Calculated properties

Zn3SSeTe (Imm2)
functional: mTASK
calculated Eg: 2.68 eV

Ba2SeH2 (I4/mmm)
functional: MACE-MPA-0 (machine-learned potential)
cell volume per atom: 25.0 Å^3/atom

Cu2SrSiSe2Te2 (C2), at the lattice parameters of BaCu2SiSe2Te2
functional: DFT (r2SCAN)
frequency of the lowest Γ-point optical mode (negative values denote imaginary frequencies): 42.91 1/cm

Sn3Si5 (R3m), at 8 GPa
functional: DFT (r2SCAN)
cell volume per atom: 23.1 Å^3/atom

RuV2Ti2 (R-3m)
functional: hybrid DFT (HSE06)
density of states within about 0.2 eV of the Fermi energy: 0.735 states/eV per atom

ZrIrCuIn (F-43m)
functional: optB86b-vdW
frequency of the lowest Γ-point optical mode (negative values denote imaginary frequencies): 92.34 1/cm

Ru2HfAs2 (I4/mmm)
functional: DFT-PBEsol
density of states within about 0.2 eV of the Fermi energy: 0.392 states/eV per atom

HgZnS2 (Pmn21)
functional: DFT (r2SCAN)
effective mass of electrons: 0.11 m₀

BeMn2O8 (P-3m1)
functional: optB86b-vdW+U
effective mass of electrons: 2.69 m₀

CdGeP2 (P-4m2)
functional: TASK
calculated Eg: 0.48 eV
experiment: CdGeP2 (I-42d): band gap = 1.8 eV (77 K, direct, E parallel c, photoluminescence)

CdCs2SeS (Ima2)
functional: DFT (r2SCAN)
effective mass of electrons: 0.29 m₀

Rh2LuCa (P4/mmm)
functional: HSE03+SOC
remark: doubtful
density of states within about 0.2 eV of the Fermi energy: 0.325 states/eV per atom
average electron speed at the Fermi level: 6.749 10⁵ m/s

Al2MgSe4 (R-3m)
functional: vdW-DF3-opt2
enthalpy of formation: -0.98 eV/atom

CsBrF6 (R-3m)
functional: DFT (LDA)
cell volume per atom: 15.5 Å^3/atom
experiment: CsBrF6 (R-3): volume = 17.48 Å³/atom (diffraction)

CrW2Si2C5 (P3m1)
functional: hybrid DFT (HSE06)
magnetic moment: 0.21 μ_B/atom

dehydroxylated pyrophyllite (Al2Si4O11) (P-1), ε_[010] = +0.75%, uniaxial
functional: HSE06+D3(BJ)
calculated Eg: 6.17 eV

MnRb2F5Br (I4mm)
functional: hybrid DFT (HSE06)
magnetic moment: 0.33 μ_B/atom

SnZnRhRu (F-43m)
functional: r²SCAN+SOC
calculated Eg: 0.00 eV

Pb3InLa6 (Pmm2)
functional: DFT (r2SCAN)
remark: doubtful: it relaxed to a cell whose proportions differ from the given one's by over 8%
cell volume per atom: 34.5 Å^3/atom

TaSe2 (R-3m), (0001) in-plane biaxial strain of +2%
functional: HISS
calculated Eg: 0.00 eV
experiment: unstrained TaSe2 (P63/mmc): band gap = 0 eV (a metal, no gap)

AlIn3NAs3 (Cm)
functional: MACE-MPA-0 (machine-learned potential)
cell volume per atom: 23.9 Å^3/atom

BiGaK2O4 (P2/m)
functional: r²SCAN+rVV10
mh* (harmonic average over directions): 1.013 m₀

Hf3STe4Se (P1)
functional: r²SCAN+D3(BJ)
crystallographic density Dx: 7.350 g/cm3
average distance from each atom to its closest neighbor: 2.700 Å
lattice parameter a: 6.713 Å
b: 6.723 Å
c lattice constant: 7.638 Å
Se–neighbour distance averaged over the 3 closest atoms: 2.667 Å

TiHf2S6 (R-3)
functional: r²SCAN+D3(BJ)
enthalpy of formation: -1.78 eV/atom

TiHfGe2O8 (Cm)
functional: hybrid DFT (HSE06)
calculated Eg: 4.61 eV

Sn4Sr2Te5S (C2/m)
functional: SOGGA
remark: doubtful: it includes the strain energy of another functional's geometry
enthalpy of formation: -0.74 eV/atom

Pb2HfGeO8 (Pmmm)
functional: hybrid DFT (HSE06)
calculated Eg: 1.47 eV

ZnNaRbO2 (C2/c), at the lattice parameters of KNaZnO2
functional: DD-r²SCANH
calculated Eg: 5.20 eV

Cu2NiSnS4 (I-4)
functional: DFT (LDA)
density of states within about 0.2 eV of the Fermi energy: 0.727 states/eV per atom
spin polarization P close to the Fermi level: -23.33 %
largest atomic spin magnetic moment: 0.548 μ_B

PdNi2O4 (Cmmm)
functional: hybrid DFT (HSE06)
remark: not the ground state
G_Hill: 73.24 GPa
E_VRH: 188.1 GPa
maximum phonon frequency at Γ (simulation cell): 633.6 1/cm
largest atomic spin magnetic moment: 1.777 μ_B
Hill-averaged Poisson ratio: 0.284
vL (polycrystal): 6.178 km s⁻¹

In2AlMgSr2 (P1)
functional: PBEsol+D3(BJ)
density of states within about 0.4 eV of the Fermi energy: 0.461 states/eV per atom

SnHf2GeO8 (Cmmm)
functional: DFT (r2SCAN)
effective mass of electrons: 0.36 m₀